AlGa4N4As [I-4m2, tetragonal] by PBEsol => atomic volume 13.0 Å³/atom
VMo2NbSi4 [Pmm2, orthorhombic] by PBEsol => atomic volume 14.4 Å³/atom
Ga3PtBa [I4mm, tetragonal] by TM => atomic volume 21.2 Å³/atom
CrBaF6 [R-3m, rhombohedral], biaxially strained by +1% in the (0001) plane by r2SCAN+rVV10 => atomic volume 13.8 Å³/atom [experiment: unstrained CrBaF6 (R-3m): volume = 13.83 Å³/atom (diffraction)]
Zn4RhIrSi2 [P-6m2, hexagonal] by PBEsol => atomic volume 14.4 Å³/atom
V2NbHfC4 [Pmm2, orthorhombic] by HSE06 => atomic volume 10.2 Å³/atom
In2ZnS2Se2 [P1, triclinic] by HSE06 => atomic volume 26.1 Å³/atom
Al5P2As3 [C2, monoclinic] by PET-MAD-S 1.6 (machine-learned potential) => atomic volume 21.9 Å³/atom